{"formula": "hexagonal UHg2", "sg": "P6/mmm", "case": "biaxial ε∥ = +3.6%, (0001) plane", "measured": "unstrained UHg2 (P6/mmm): volume = 23.00 Å³/atom (diffraction)", "xc": "DFT-r2SCAN", "volume per atom [Å³/atom]": 24.3}
{"formula": "trigonal Mg2ZnSb2", "sg": "P3m1", "xc": "DFT-r2SCAN", "volume per atom [Å³/atom]": 24.6}